palladium at the Σ13 (510)[001] symmetric tilt boundary of body-centered cubic Mo, one solute per 0.76 nm² of boundary area by DFT (PBEsol) (remark: only its sign in r2SCAN was checked against measurements) -> change in Griffith work of interfacial separation per solute atom (Rice-Wang, negative if embrittling), solute at the energetically preferred site on either fracture surface -1.20 eV
the gas-phase dissociation SbMe3 → SbMe2 + CH3 by B2GP-PLYP-D3(BJ)//ωB97X-D3(BJ) (remark: not checked against measurements) -> bond dissociation energy at 0 K 2.44 eV
gas-phase reaction Hf(NMe2)3(OH) → Hf(NMe2)3 + OH by ωB97M(2)//PBE0-D3(BJ) (remark: not checked against measurements) -> ΔH_diss(298 K) of the bond 556.0 kJ mol⁻¹
low quartz (SiO2), B(Si) center, charge +1, spin 1, about C2 symmetry, nucleus: Si with 4 O at 1.59 to 1.69 Å, 1.69 Å from the atom with the most spin, mean of 2 alike by HSE06 hybrid DFT (remark: a lower, rearranged state exists; HSE06, which gave the structure, may spread the hole too far; the isotropic part lacks core polarization) -> ²⁹Si A-tensor principal component of least magnitude 10.0 MHz, ²⁹Si hyperfine parameter A_2 (principal values ordered by magnitude) 11.0 MHz, silicon-29 hyperfine interaction along the principal axis of strongest coupling 11.5 MHz
Cl-transfer step from adsorbed SiCl(CH3)3 to the Ni(111) surface, SiCl(CH3)3* → Si(CH3)3* + Cl* by optB88-vdW//rev-vdW-DF2 (remark: not checked against measurements) -> Δ_rE for separately adsorbed species -0.62 eV
a-InGaZnO4 (low density, 4.75 g/cc), In atom (bonded to 5 O at 2.05 to 2.15 Å), sample 6, generated by quenching, no defect introduced by r2SCAN meta-GGA (remark: such values missed their lab check, which had only other elements; a learned potential made the glass) -> ¹¹⁵In quadrupolar coupling constant C_Q 162 MHz, electric field gradient asymmetry parameter 0.86
Cu (space group Fm-3m), Ti-C pair (Ti on Cu's site and interstitial C), 108-site supercell by r2SCAN meta-GGA (remark: not checked against measurements) -> E_b of the most stable configuration found (E_b > 0 for attraction) 0.839 eV
HfO2 with the monoclinic P21/c structure and 37.5% cationic substitution by Ti, relaxed lattice parameters and positions (zero stress), one Hf20Ti12O64 SQS, no configurational averaging by r²SCAN+rVV10 -> average Bader charge of Ti 2.35 e, average Bader charge of Hf 2.72 e, average Bader charge of O -1.29 e
a free-standing (100) film of 6 cation layers cut from cubic (Fm-3m) HfO2, bare, held to its symmetry by HSE06 on r²SCAN+rVV10 geometries (remark: not checked against measurements) -> bulk energy difference ΔE, parent phase minus monoclinic (P21/c) phase 237.2 meV per cation
OH-covered (0001) face of α-Al2O3 bearing 15.3 bridging OH groups per square nanometre, ordered monolayer of the silanetriol C10H7F17O3Si (O-H* + R-Si(OH)3 → O-Si(OH)2R* + H2O, R = 1H,1H,2H,2H-perfluorodecyl), 2.56 × 10¹⁴ molecules/cm², 1 per cell by rev-vdW-DF2 (remark: this kind of calculation missed its lab check; the silanes aren't cross-linked) -> molecular layer thickness, taken as the vertical distance from the uncoated surface's top atom to the layer's top atom, H not counted 11.0 Å
the reaction Zn(C2H5)(acac)* → Zn(acac)* + C2H5* on Ir(111), acac: acetylacetonate by harmonic transition-state theory on rev-vdW-DF2 (remark: this method missed its lab check on barriers) -> base-10 logarithm of the forward reaction rate constant in s⁻¹ at 200 °C 12.6, base-10 logarithm of the forward reaction rate constant in s⁻¹ at 300 °C 12.8, base-10 logarithm of the forward reaction rate constant in s⁻¹ at 400 °C 12.9, log10 of the reverse rate constant in s⁻¹ at 300 °C, per site at unit coverages 10.1, log10 of the reaction probability per incident gas molecule at 300 °C 0.0
single Cs atom on free-standing graphene with a mono-H-terminated divacancy (4 rim atoms, one H each) by rev-vdW-DF2 on r²SCAN+rVV10 geometries (remark: the same calculation in r2SCAN+rVV10 missed its lab check) -> depth of the deepest binding site below the free-atom energy (positive if bound) 1.67 eV, energy at the top of the pass-through barrier, relative to the atom far from the sheet 5.96 eV, relative energy of the deepest site (zero: adatom on pristine sheet) -0.14 eV, energy change from an adatom on the pristine sheet to the transition state for crossing the sheet 7.49 eV
two-atom system of uncharged He and Tc in free space, lowest state found, impact parameter b = 0, vs. E_cm by scalar-relativistic PBE0 (remark: not checked against measurements) -> closest-approach distance at 1 eV 1.743 Å, closest-approach distance at 3 eV 1.381 Å, closest-approach distance at 10 eV 1.108 Å, closest-approach distance at 30 eV 0.874 Å, closest-approach distance at 100 eV 0.630 Å, closest-approach distance at 300 eV 0.442 Å
gas-phase elimination of the NH2⁻ anion from WF(NH2)⁻ to leave WF by ωB97M-V//ωB97X-D3(BJ) (remark: not checked against measurements) -> ΔE_diss(0 K) 4.76 eV
gas-phase ion-pair dissociation e⁻ + TeO2F → TeOF⁺ + O⁻ + e⁻ by B2GP-PLYP-D3(BJ)//ωB97X-D3(BJ) (remark: not checked against measurements) -> thermochemical onset at 0 K 10.28 eV
zinc- and vanadium-codoped wurtzite AlN, with 33.3% and 16.7% of cation sites occupied, respectively, zero stress, single Al24Zn16V8N48 SQS, lowest-energy unconstrained switching path found, 48 f.u. reversed by HSE06 on r²SCAN+rVV10 geometries (remark: not checked against measurements) -> polarisation switching barrier 41.9 meV per formula unit
short-circuited TaN(111)/Hf0.5Zr0.5O2(001)/TaN(111) capacitor with a polar Pca2_1 film and Ta-terminated electrodes, 8 cation planes thick, ordered alloy, rock-salt TaN strained to fit the film, abrupt single-domain model, polarization counted from cubic fluorite, polarized from bottom to top, with one O vacancy in the outermost layer at the top interface, one per 79 Å², neutral cell, planes counted from the interface that the polarization points away from by r²SCAN+rVV10 (remark: not checked against measurements; an electrode reconstructed) -> layer-averaged cation Bader charge (cation layer 1) 2.32 e, layer-averaged cation Bader charge (cation layer 2) 2.66 e, layer-averaged cation Bader charge (cation layer 3) 2.67 e, layer-averaged cation Bader charge (cation layer 4) 2.67 e, layer-averaged cation Bader charge (cation layer 5) 2.67 e, layer-averaged cation Bader charge (cation layer 6) 2.67 e
cubic NiAl (210) surface (space group Pm-3m), outer planes as cut: Al/Ni/Al/Ni at depths of 0.0/0.6/1.3/1.9 Å by optB88-vdW//rev-vdW-DF2 (remark: not checked against measurements) -> work function 4.48 eV [experiment: NiAl (CsCl structure (B2), Pm-3m): work function = 4.81 eV ((110) face, photoemission low-energy cutoff)]
gas-phase ligand-exchange reaction TiCl4 + SiH3N(CH3)2 → Ti(N(CH3)2)Cl3 + SiH3Cl by transition-state theory with Eckart tunneling on PBE0-D3(BJ)//ωB97X-D3(BJ) (remark: not checked against measurements) -> common logarithm of the high-pressure limiting rate coefficient in cm³ molecule⁻¹ s⁻¹ at 100 °C -20.3, common logarithm of the high-pressure limiting rate coefficient in cm³ molecule⁻¹ s⁻¹ at 200 °C -19.3, common logarithm of the high-pressure limiting rate coefficient in cm³ molecule⁻¹ s⁻¹ at 300 °C -18.6, common logarithm of the high-pressure limiting rate coefficient in cm³ molecule⁻¹ s⁻¹ at 400 °C -18.1
gaseous ZnH(SMe) by PBE0-D3(BJ) -> r(Zn-H) between the central atom and the ligand 1.516 Å, r(Zn-S) between the central atom and the ligand 2.151 Å, intrinsic atomic orbital charge on the central Zn 1.10 e, central-atom Zn charge from Bader charge analysis 0.78 e
decomposition of adsorbed SiClOCH(CH2N(CH3)2)(CH3) to adsorbed dmap and SiCl on silicon-terminated NiSi2(111), dmap: 1-dimethylamino-2-propoxide by RPBE//rev-vdW-DF2 -> forward barrier E_a,fwd, referenced to the adsorbed reactant 0.15 eV
amorphous Si3N4 with 4.3 NH2 and 4.3 NH per nm², reaction NH2* + PhCOOH → C7H5O2* + NH3 (PhCOOH = benzoic acid), 1.16 nm² cell by rev-vdW-DF2//r²SCAN+rVV10 (remark: not checked against measurements; its edge-sharing tetrahedra may be unusually reactive; one patch of a glass that a learned potential made; the slab has a lower form) -> reaction energy to the adsorbed products, relative to the separated reactants -0.93 eV, E(separated products) − E(separated reactants) -0.63 eV, energy cost of desorbing the volatile by-product 0.30 eV
tetragonal Nb4N5 (space group I4/m) by rev-vdW-DF2 (remark: not checked against measurements) -> Gibbs free energy of formation at 200 °C from solid Nb and N2 gas at 1 bar (harmonic approximation) -0.954 eV per atom, Gibbs free energy of formation at 300 °C from solid Nb and N2 gas at 1 bar (harmonic approximation) -0.902 eV per atom, Gibbs free energy of formation at 400 °C from solid Nb and N2 gas at 1 bar (harmonic approximation) -0.851 eV per atom
gas-phase DEA reaction PtOF2 + e⁻ → PtF2⁻ + O by r²SCAN-D4//ωB97X-D3(BJ) (remark: not checked against measurements) -> thermochemical onset at 0 K -0.03 eV
amorphous MoO3 with 4.1 OH per nm² (a model of molybdenum's native oxide), reaction MoCl5 → MoCl4* + Cl* at a full inhibitor layer of aniline (bound by aniline + OH* → C6H6N* + H2O; 2.7 per nm²), less one molecule per cell,, 1.46 nm² cell, gas at 10 Pa by transition-state theory on rev-vdW-DF2//r²SCAN+rVV10 (remark: not checked against measurements; a structure isn't fully relaxed; from a constrained structure, not a true saddle; one patch of a glass that a learned potential made; with estimated vibrations) -> log10 k_fwd (k_fwd in s⁻¹, adsorbed reactant) at 400 °C 4.7
wurtzite ZnO:Li (8.33% of cation sites) with compensating O vacancies (4.17% of O sites), relaxed lattice parameters and positions (zero stress), one Zn44Li4O46 SQS, no configurational averaging by HSE06 hybrid DFT (remark: the same calculation in r2SCAN+rVV10 missed its lab check) -> ε_xx^∞ (x ⊥ c) 3.56, ε∞ (E ∥ c) 3.67
gas-phase dissociation N2H2⁺ → NH⁺ + NH, parent molecule: diazene by ωB97M-V//ωB97X-D3(BJ) (remark: not checked against measurements; a ground state's spin is unsure) -> ΔE_diss(0 K) 9.16 eV
gaseous Al(OAc)2, name: bis(acetato)aluminium by ωB97X-D3(BJ) -> Al Hirshfeld charge 0.36 e, Hirshfeld charge on each acetato ligand -0.18 e, spin population (Hirshfeld) of the aluminum atom 0.81, Hirshfeld spin population on each acetato ligand 0.09
monoclinic (P21/c) ZrO2 with Al on 6.25% of the cation sites and compensating vacancies on 1.56% of the O sites, clamped to the polar phase's (001) plane at -2% biaxial strain, in its own lowest orientation, one quasi-random Zr30Al2O63 cell by r²SCAN+rVV10 -> V per cation 33.83 Å3, mean in-plane stress (tensile positive) -7.9 GPa
dissociation of adsorbed AlHCl2 into adsorbed AlCl2 and an adsorbed H atom on Al-terminated γ-TiAl(110) by rev-vdW-DF2 (remark: this method missed its lab check) -> forward barrier E_a,fwd, referenced to the adsorbed reactant 0.11 eV, transition-state energy referenced to the vapour-phase reactant -1.85 eV
hexagonal AlN (space group P63mc), basal Shockley partial with an angle of 90° between its Burgers vector and line direction, Burgers vector b = 1/3⟨1-100⟩, dislocation line ∥ ⟨11-20⟩, glide plane (0001), most stable core found, periodic dipole array, core–core distance 14 Å by r2SCAN meta-GGA (remark: not checked against measurements) -> minimum bond angle at the Al core 61 deg, max. bond angle, Al dislocation core 137 deg, minimum Voronoi atomic volume deviation from the bulk value in the Al dislocation core -4.7 %, maximum change in atomic Voronoi volume relative to bulk at the Al core 19.9 %
gas-phase reaction RuCpEt(CO)2 + HF → RuCpF(CO)2 + C2H6 by PBE0-D3(BJ) (remark: not checked against measurements) -> ΔH(298 K) of reaction -6.5 kJ mol⁻¹, ΔS(298 K, 1 bar) for the reaction 14 J/(mol K)